Simulation summary

| Crystal | Symmetry | Case | Functional | Remark | Highest zone-center phonon frequency [cm-1] | experimental value |
|---|---|---|---|---|---|---|
| Zn2HgAsI3 | Pm | +1.6% biaxial strain in the (010) plane | PBEsol | without LO-TO splitting | 253 | - |
| MoO3 | P6_3 | - | r²SCAN | without LO-TO splitting | 986 | MoO3 (Pnma): highest zone-centre phonon = 1004 cm⁻¹ (298 K, b_u Mo-O stretch, infrared) |
| Fe6AlGe | P4/mmm | - | MACE-MPA-0 (machine-learned potential) | without LO-TO splitting | 327 | - |
| Cu2SiS3 | Imm2 | - | LDA | without LO-TO splitting | 556 | - |
| ordered Ga0.4Al0.6N | Imm2 | - | PBEsol | without LO-TO splitting | 762 | - |
| ordered GeS0.2Se0.6Te0.2 | R3m | -0.5% biaxial strain in the (0001) plane | PET-OMAD-S (machine-learned potential) | without LO-TO splitting | 246 | - |
| CdAl2S4 | R-3m | on the lattice of MgAl2S4 | HSE06+D3(BJ) | without LO-TO splitting | 621 | unstrained CdAl2S4 (I-4): highest zone-centre phonon = 449 cm⁻¹ (single crystal, Raman scattering) |
| La2ZrTaGe2 | Immm | on the lattice of La2HfZrGe2 | r²SCAN | without LO-TO splitting | 189 | - |
| SrNi2As2 | I4/mmm | +1.5% biaxial strain in the (100) plane | HSE12s | without LO-TO splitting | 230 | - |
| WC-type MoP | - | +2.4% uniaxial strain along [1-100], other dimensions held | rVV10 | without LO-TO splitting | 378 | unstrained MoP (P-6m2): highest zone-centre phonon = 409 cm⁻¹ (single crystal, Raman at room temperature) |
| Ga2Sc2BN5 | Imm2 | - | HSE06 | without LO-TO splitting | 908 | - |
| Ca4Au4BiSb3 | P-43m | - | HSE06 | without LO-TO splitting | 203 | - |